Calculated properties

HSE06@PBE predicts that ZrGeSi2O8 in C2/m (at a pressure of 2 GPa) has a computed lowest direct bandgap of 5.175 eV. DFT (LDA) gives TiRuO4 in P21/c (+1% (010) biaxial strain) an electronic DOS in a window of about ±0.4 eV centered on the Fermi energy of 0.690 states/eV per atom and a maximum atom-resolved spin moment of 0.003 μ_B. PET-OMAD-S (machine-learned potential) gives TaNb2C3 in P-6m2 (remark: without LO-TO splitting) a maximum zone-center phonon frequency (no LO-TO splitting) of 608 cm-1. DFT (PBE) gives a nanosheet of GeSe (remark: without LO-TO splitting) a maximum zone-center phonon frequency (no LO-TO splitting) of 237 cm-1. DFT (PBEsol) predicts that ordered Sn0.125Si0.375Ge0.5 in P-43m has a cell length a of 5.688 Å, a calculated density of 4.453 g cm⁻³, an average nearest-neighbour interatomic distance of 2.447 Å, a shortest Ge–X distance (X in the first shell) of 2.429 Å and a longest Ge–X distance (X = first-shell neighbor) of 2.573 Å. DFT (PBE) predicts that SnO2 in P3121 has a volume of 18 Å^3/atom. In experiments on SnO2 (P42/mnm), the volume is 11.92 Å³/atom (diffraction). PBE+U predicts that BaSrFeF6 in Aea2 has a cell length a of 5.964 Å, a lattice parameter b of 5.968 Å and a lattice parameter c of 17.36 Å. DFT (PBEsol) predicts that a sheet of HfSnS4 (+1.5% uniaxial strain along a shortest lattice vector) has a cell length a of 3.666 Å, a lattice parameter b of 6.318 Å, an average nearest-neighbour interatomic distance of 2.551 Å, a thickness d from the bottommost to the topmost atom of 2.909 Å, a shortest S–X distance (X in the first shell) of 2.543 Å and a longest S–X distance (X = first-shell neighbor) of 2.604 Å. PET-OMat-S+D3(BJ) (machine-learned potential) gives Heusler TiFe2Sn (+3.38% shear deformation between [001] and [110]) an E_strained − E_unstrained of 5.718 meV per atom and a shear stress of 4.088 GPa. PET-OMat-S (machine-learned potential) predicts that CeScSi-type GdTiGe has a volume of 22 Å^3/atom. When it is measured, the volume is 21.28 Å³/atom (diffraction). DFT (PBE) predicts that FeCoNi in I4mm (+1% (100) biaxial strain) has a net magnetization of 1.7 μB/atom. Measurements on unstrained Fe0.333Co0.333Ni0.333 (alloy, Fm-3m) find a saturation moment per atom of 1.702 μB (5 K, SQUID magnetometry). HSE06@PBE predicts that a nanosheet of AlIn4GaSe6 (remark: doubtful) has an electron affinity χ of 4.1 eV. DFT (LDA) predicts that FePS3 in C2/m (-2.4% (001) biaxial strain) (remark: not the ground state; doubtful: the gap is so narrow that the bands may be crossed or inverted) has a computed bandgap of 0.1 eV. DFT (r2SCAN) predicts that ordered In0.75Ga0.25P in Cm (-0.75% (001) biaxial strain) has a computed lowest direct bandgap of 0.902 eV. In experiments on In0.75Ga0.25P (P63mc), the band gap is 1.6 eV (nanostructure, 10 K, photoluminescence assigned to band-to-band emission). PET-OMat-S+D3(BJ) (machine-learned potential) gives LaAsO4 in I41/amd (at a pressure of 16 GPa) a frequency of the lowest Γ-point optical mode (negative values denote imaginary frequencies) of -104.7 cm-1. DFT (PBEsol) gives FeCo3 in Cmmm (+2.4% biaxial strain in the (001) plane) an electronic DOS in a window of about ±0.2 eV centered on the Fermi energy of 1.031 states/eV per atom, a mean magnitude of the group velocity on the Fermi surface of 3.016 10⁵ m/s, a spin polarisation near the Fermi level of -68.75 %, a maximum atom-resolved spin moment of 2.533 μ_B, an E_strained − E_unstrained of 16.18 meV per atom and a mean in-plane stress σ∥ (positive = tensile) of 9.559 GPa. DFT (LDA) predicts that BP in P63/mmc has a volume of 15 Å^3/atom. Experimentally, BP (F-43m) has a volume of 11.77 Å³/atom (diffraction). LAK gives ordered InP0.5Sb0.5 in R3m a volume of 32 Å^3/atom. DFT (PBEsol) predicts that Ti3MoSi8 in C222 (-0.5% (001) biaxial strain) has a longest Si–X distance (X = first-shell neighbor) of 3.184 Å and an ε⊥ (normal to the (001) plane) of 0.179 %. DFT (PBEsol) predicts that ordered In0.5Al1.5O3 in Cm has a shortest In–X distance (X in the first shell) of 2.017 Å and a longest In–X distance (X = first-shell neighbor) of 2.079 Å. DFT (PBE) predicts that K5LiSe3 in P-62m has a formation enthalpy of -1.0 eV atom⁻¹. DFT (r2SCAN) predicts that CaIrO3-type NaNiF3 has a computed bandgap of 3.1 eV. SevenNet-0 (machine-learned potential) gives ordered LiTa0.5Nb0.5O3 in R-3 (at a pressure of 2 GPa) a volume of 11 Å^3/atom. EAM (force field) predicts that WMo2 in P-3m1 (under uniaxial strain of +3% in the [0001] direction, other dimensions fixed) has a frequency of the lowest Γ-point optical mode (negative values denote imaginary frequencies) of 159.3 cm-1. PBE+D3 predicts that a nanosheet of GaAs has a computed bandgap of 0.0 eV. DFT (PBEsol) gives Pt3Cu4Al5 in Cmm2 an electronic DOS in a window of about ±0.4 eV centered on the Fermi energy of 0.328 states/eV per atom. DFT (PBEsol) gives Ti2RhGa in Pmmm an electronic DOS in a window of about ±0.2 eV centered on the Fermi energy of 1.008 states/eV per atom and a mean magnitude of the group velocity on the Fermi surface of 2.871 10⁵ m/s. DFT (PBE) gives TaNbAsP in Imm2 a mean magnitude of the group velocity on the Fermi surface of 3.469 10⁵ m/s. DFT (r2SCAN) predicts that lepidocrocite (HFeO2) in Cmcm (at 2.5 GPa) (remark: not the ground state; doubtful: the cell's symmetry or starting geometry may have kept it from a lower structure) has a lattice parameter b of 11.66 Å, a calculated density of 4.278 g cm⁻³, an average nearest-neighbour interatomic distance of 1.594 Å and a relative volume variation of -1.575 %. As measured, HFeO2 (Cmcm) has a = 3.08, b = 12.5, c = 3.87 Å (295 K, on the paper's own axes). As measured, HFeO2 (lepidocrocite, Cmcm) at ambient pressure has a density of 3.9 g/cm³. EAM (force field) gives ordered W0.4Mo0.6 in C2/m (uniaxial strain ∥ [100]: +1.5%) a volume of 16 Å^3/atom. PET-OMat-S (machine-learned potential) gives NiGa2O4 in I4/mmm a volume of 11 Å^3/atom. SCAN predicts that WReTe4 in P-6m2 (at the lattice parameters of TiReTe4) has an electronic DOS in a window of about ±0.2 eV centered on the Fermi energy of 0.358 states/eV per atom.